Within r2SCAN, HfCu (Pmma, #51) (same cell size and shape as HfPd) is found to have an average DOS within approximately ±0.2 eV of the Fermi level of 1.240 states/eV per atom, an avg. Fermi velocity v_F of 2.343 10⁵ m/s, a direction-averaged Drude plasma frequency of 3.876 eV and a direction-averaged ρλ of 10.75 10⁻¹⁶ Ω m².
rock-salt MgS (Fm3̄m, #225) was studied in HSE06 (remark: without LO-TO splitting), where its highest phonon wavenumber at q = 0 (without LO–TO splitting) equals 235 cm-1. In experiments on it, the highest zone-centre phonon is 240 cm⁻¹ (infrared spectroscopy).